First-principles data

compound & symmetry & system & measured & functional & remark & theoretical E$_{g}$^dir [eV] \\
\hline
InAlAsSb & Pmn21 & (110) surface, 11.2 Å film & - & N12-SX & - & 1.691 \\
GeSiN$_{2}$O (010) surface & No. 9 & 5.6 Å film & - & r²SCAN & - & 2.583 \\
CdZn2Te3 & Cmc21 & - & - & GW (G0W0@r2SCAN) & - & 2.200 \\
HgSe & Pmn21 & (100) surface, 15.8 Å film & bulk HgSe (F-43m): band gap 0.0 eV (zero-gap material) & HSE & - & 0.941 \\
Hg$_{2}$ZnSTe$_{2}$ (100) surface & No. 119 & 4.3 Å film & - & r2SCAN+D3(BJ)-ATM & - & 1.220 \\
CdHg4SSe4 & Imm2 & (100) surface, 8.6 Å film & - & HSE & - & 1.393 \\
RbAgO2 & Cmcm & - & - & LDA & - & 1.512 \\
In$_{5}$AsSb$_{4}$ (010) surface & No. 8 & 6.8 Å film & - & HSE & - & 1.114 \\
Pb$_{3}$Se$_{2}$Te (10-10) surface & No. 164 & 11.4 Å film & - & HSE12s & - & 1.268 \\
Cd$_{4}$HgS$_{2}$Se$_{3}$ (11-20) surface & No. 160 & 4.2 Å film & - & HSE12 & - & 2.937 \\
Sn$_{4}$PtS$_{8}$Se$_{2}$ & No. 8 & 2D form, 2 layers & - & r2SCAN+D3(BJ) & - & 1.526 \\
MgCu$_{2}$SiS$_{2}$Se$_{2}$ (110) surface & No. 42 & 5.5 Å film & - & N12-SX & - & 2.738 \\
MgCd2S3 & P-3m1 & (10-10) surface, 9.8 Å film & - & r²SCAN & - & 0.900 \\
Zn2SnO4 & Cmmm & (110) surface, 14.4 Å film & - & r²SCAN & - & 1.819 \\
sodium aurate (100) surface & No. 63 & 3.6 Å film & - & HISS & - & 4.931 \\
CsZnInP$_{2}$ (cesium zinc indium phosphide) & No. 12 & - & - & HISS & - & 1.941 \\
Cs2SnCl4Br2 & I4/mmm & (100) surface, 15.0 Å film & - & HSEsol & - & 3.509 \\
CoSeBr & No. 12 & - & - & rVV10 & - & 0.428 \\
Al$_{3}$AsSb$_{2}$ (100) surface & No. 119 & 10.6 Å film & - & r²SCAN & - & 1.289 \\
GaAl$_{3}$N$_{3}$As (11-20) surface & No. 156 & 4.9 Å film & - & r²SCAN & - & 1.423 \\
Ca2SiS4 & Fddd & (010) surface, 11.9 Å film & - & r²SCAN & - & 3.052 \\
anticotunnite lithium oxide (001) surface & - & 11.7 Å film & - & HSE & - & 3.894 \\
CsKNaP (cesium potassium sodium phosphide) & No. 164 & - & - & HSE12s & - & 0.922 \\
copper aluminum diselenide (101) surface & No. 84 & 8.3 Å film & bulk CuAlSe2 (I-42d): band gap 2.65 eV & HSE & - & 3.426 \\
Al2SbBi & - & (110) film, about 9 Å thick & - & HISS & - & 1.787 \\
RhSbS3 & P21/m & - & - & mTASK & - & 0.833 \\
AgOF & C2/m & (010) surface, 9.6 Å film & - & HISS & doubtful: the cells may be in different spin or electronic states, so their differences needn't come from the stated change & 1.346 \\
YClBr2 & C2/m & sheet, 2 layers & - & HISS & - & 5.904 \\
Rb4SeTe & R-3m & (11-20) surface, 8.7 Å film & - & N12-SX & - & 2.192 \\
Ge2Si & I41/amd & (101) surface, 7.7 Å film, hydrogen-capped & - & HSE06@PBE & - & 2.022 \\
CsKNa$_{2}$Te$_{2}$ (cesium potassium sodium telluride) & No. 164 & (10-10) surface plane, 9.3 Å film & - & r²SCAN & - & 1.658 \\
CdZn$_{4}$Se$_{4}$Te & No. 160 & - & - & HSE & - & 0.659 \\